Calculated properties

1. B1 calcium selenide: revPBE volume 27.3 Å^3/atom
2. magnesium nickel oxide (MgNiO2) (No. 166): PBEsol lattice parameter along the a axis 2.979 Å, c lattice constant 14.17 Å, crystallographic density Dx 5.258 g/cc, average nearest-neighbor distance ⟨dNN⟩ 2.086 Å, d_min(Ni–first shell) 2.087 Å, maximum first-shell Ni–neighbour separation r_max 2.087 Å
3. intermetallic MnPd (No. 221): PBE (remark: not the ground state) volume 15.4 Å^3/atom [experimental value: volume = 15.63 Å³/atom (diffraction)]
4. Ca2SbVO6 (No. 14): PBE ⟨d⟩ from the Sb site to its 4 NNs 2.043 Å